Crystal, Symmetry, System, Functional, Result, experiment
Ti2AlC MAX phase, P6_3/mmc, -, GGA-PBE, formation energy per atom -0.7 eV per atom, -
Th2Pt3Te, P4mm, -, r²SCAN, volume 26 A^3/atom, -
Cs2AgVS4, Fddd, -, r²SCAN+rVV10, net magnetization 0.0 μB per atom, -
Rb4Ag3Sn14Sb6, Pm-3, non-spin-polarized, r²SCAN+rVV10, formation energy per atom -0.2 eV per atom, -
Hg(CNO)2, R-3m, -, r²SCAN+rVV10, volume 16 A^3/atom, -
NaBeSb, P6_3/mmc, -, r²SCAN, calculated density 3.68 g/cm^3; energy relative to competing phases 3 meV per atom; cohesive energy 2.78 eV per atom, "density 3.71 g/cm³ (Ni2In type, directly measured density)"
FrGeCl3, Cmc21, -, HSE, calculated band gap 2.5 eV, -
Lu2SiCl2, R-3m, -, r²SCAN+D4, volume 25 A^3/atom, -
TiIn3, I4/mmm, -, r²SCAN, formation energy per atom -0.1 eV per atom, -
Rh2Se3, P21/m, temperature: 300, "Boltzmann equation in PET-MAD, on a structure that the potential relaxed and DFT didn't", "direction-averaged lattice thermal conductivity at 300 K from the phonon BTE with a machine-learning interatomic potential 3.37 W/m-K; phonon thermal conductivity in the direction of highest conductivity at 300 K from Boltzmann transport calculations with an ML potential 5.80 W/m-K; lattice contribution to the thermal conductivity at 300 K, minimized over direction (Boltzmann equation, ML interatomic potential) 1.73 W/m-K; max/min LTC anisotropy at 300 K (MLIP-BTE) 3.36; average lattice thermal conductivity without isotope scattering at 300 K from the Boltzmann transport equation with a machine-learned interatomic potential 3.40 W/m-K; MLIP-predicted mean relative line width of the phonon modes at 300 K from the Peierls-Boltzmann equation 1.6 %", -
K2PbF6, P-3m1, -, r²SCAN, calculated density 4.63 g/cm^3; energy relative to competing phases -11 meV per atom; cohesive energy 3.71 eV per atom, -
ZrCuSiAs-type LaZnAsO, -, -, HSE, "calculated smallest direct band-gap energy E_g,dir 1.31 eV", "band gap 1.5 eV (tetragonal ZrCuSiAs-type, quoted from earlier work)"